Computed values

When PrScO3 (Pnma) is measured, the volume is 13.01 Å³/atom (298 K, diffraction). SCAN predicts that orthorhombic PrScO$_{3}$ (space group Pnma) has a mean atomic volume of 13.0 Å³ per atom.
Experimentally, YCrO4 (I41/amd) has a volume of 13.17 Å³/atom (diffraction). MS2 gives zircon-type YCrO$_{4}$ a mean atomic volume of 13.2 Å³ per atom.